Compound; Space group; Case; Theory; Result; lab value
Li4SeS; P4/mmm; -; PBE; ΔE_mix vs. Fm-3m Li2S and Fm-3m Li2Se 6.745 meV atom⁻¹; -
LaB6; Pm-3m; -1.6% (001) biaxial strain; PBEsol; "phonon-limited basal-plane resistivity at 300 K 6.021 uOhm cm; e-ph resistivity at 300 K (I ∥ c) 6.054 uOhm cm; electron-phonon coupling strength λ 0.201; conduction-electron mean free path at 300 K 27.28 nm"; "unstrained LaB6 (CaB6-type cubic, Pm-3m): resistivity 8.9 μΩ cm (300 K, resistivity); unstrained LaB6 (Pm-3m): electron–phonon coupling constant 0.33 (by McMillan's formula, from superconducting transition temperature); unstrained LaB6 (simple cubic, CsCl-type, Pm-3m): resistivity 15 μΩ cm (293 K)"
In2AlP2As; I-4m2; -; LDA; lowest zone-centre optic mode frequency (negative when imaginary) 55.52 cm⁻¹; -
matlockite-type BaFCl; -; -; LDA; theoretical band-gap energy 5.1 eV; -